According to PBE with spin-orbit coupling, by independent particles and with the shift to HSE06's gap, KSbZn in P6̄m2 (gap: HSE06, wavelength: 589, thickness: 500) has an ion-clamped dielectric constant (independent-particle approximation, SOC included) of 9.56.

According to r2SCAN+rVV10, GeHg₂O₄ in Fddd has a formation enthalpy of -1.1 eV atom⁻¹.

At the r2SCAN+rVV10 level, CdLi₂Se₄Sn in Pmn2₁ shows a calculated E_gap of 1.8 eV. In experiments on CdLi2Se4Sn (Pna21), the band gap is 2.2 eV (powder, diffuse reflectance).

At the r2SCAN+rVV10 level, C₃LaN₃ in Fm3̄m shows a net spin moment of 0.0 μB/atom.

According to DFT (LDA), Li4(SO4)S in P-42m has a formation enthalpy of -1.9 eV atom⁻¹.

At the HSE06+D3 level, Nb₂O₁₃Se₂Te in C2 shows a formation enthalpy of -1.4 eV atom⁻¹.

According to r2SCAN+rVV10, InPa₃ in I4/mmm has a formation enthalpy of 0.0 eV atom⁻¹.

According to band alignment in G0W0 (on r2SCAN's bands), the (10-1) surface of BiHgZnO3 in P2/m has a G0W0 ionization potential of 5.95 eV and an E_vac − E_CBM (G0W0, most stable face) of 3.75 eV.